Al₃MoO₆ (R-3, No. 148) was studied in HSE06, where its theoretical least direct gap equals 3.22 eV and its density equals 4.98 g/cm³. BeVO2(AsO4) (Cc) was studied in HSE06, where its theoretical least direct gap equals 4.66 eV. Within PBE, BiCu₂LaS₄ (P-1, No. 2) is found to have a theoretical least direct gap of 1.24 eV. As measured, BiCd2VO6 (Cmc21) has a band gap of 2.78 eV (powder, 295 K, diffuse reflectance). Within HSE06, BiCd2VO6 (Cmc21) is found to have a theoretical least direct gap of 3.55 eV. Within HSE06, CaHfLu₂O₆ (Pmn2₁, No. 31) is found to have a theoretical least direct gap of 4.78 eV. Within HSE06, Mg₃MoO₆ (R3, No. 146) is found to have a theoretical least direct gap of 4.02 eV. Within HSE06, TbAgTe2 (P-421m) (remark: 4f levels left out) is found to have a theoretical least direct gap of 1.46 eV. Experiment gives AgBr (bromargyrite, Fm-3m) a density of 6.4772 g/cm³ (X-ray). Experiment gives AgBr (phase not stated) a smallest direct gap of 4.44 eV (4.2 K, exciton peak plus binding energy, optical absorption). AgBr (P42/mmc) was studied in HSE06, where its theoretical least direct gap equals 2.06 eV, its density equals 5.00 g/cm³ and its energy above competing phases equals 106 meV/atom. GeInN₄P (I-4, No. 82) was studied in HSE06, where its theoretical least direct gap equals 4.46 eV. Within PBE, K2AgMnCl6 (P21/c) is found to have a theoretical least direct gap of 0.64 eV. Within r2SCAN+rVV10, BeCl₃Rb (C2/m, No. 12) is found to have a theoretical least direct gap of 6.62 eV. Within HSE06, As₂NiRbTa (I-4m2, No. 119) is found to have a theoretical least direct gap of 0.40 eV.